MoPt2 (space group Immm)
functional: r²SCAN
formation energy: -0.39 eV/atom

LaInTi2Sb2O12 (space group P2/c)
functional: r²SCAN
formation energy: -2.54 eV/atom

trigonal ZnMgCaAs2 (space group P3m1, trigonal)
functional: HSE06
formation energy: -0.93 eV/atom

monoclinic Be3ZnCd4S8 (space group C2, monoclinic)
functional: r2SCAN+rVV10
formation energy: -0.95 eV/atom

tetragonal AlInBa2O5 (space group P4/ncc, tetragonal)
functional: HSE06
formation energy: -2.37 eV/atom

hexagonal Ir3Sc5 (space group P6_3/mcm, hexagonal)
functional: r²SCAN
formation energy: -0.88 eV/atom

CaZrN2 (space group R-3m)
functional: r²SCAN
formation energy: -1.77 eV/atom

rhombohedral Sc2S3 (space group R-3c, rhombohedral)
functional: r²SCAN
formation energy: -2.16 eV/atom
experimental value: Sc2S3 (Fddd): formation enthalpy = -1171.5 kJ/mol (298 K)

monoclinic Hf12Sc16CsB6S24 (space group P2/m, monoclinic)
functional: r2SCAN+rVV10
formation energy: -1.81 eV/atom

olivine-type Al2BeO4
functional: r²SCAN
formation energy: -3.23 eV/atom
experimental value: formation enthalpy = -2301 kJ/mol (298 K, Kubaschewski's thermochemical tables)

trigonal BiYAsI3 (space group P3, trigonal)
functional: r2SCAN+rVV10
formation energy: -1.03 eV/atom

rhombohedral YRbS2 (space group R-3m, rhombohedral)
functional: r2SCAN+rVV10
formation energy: -2.18 eV/atom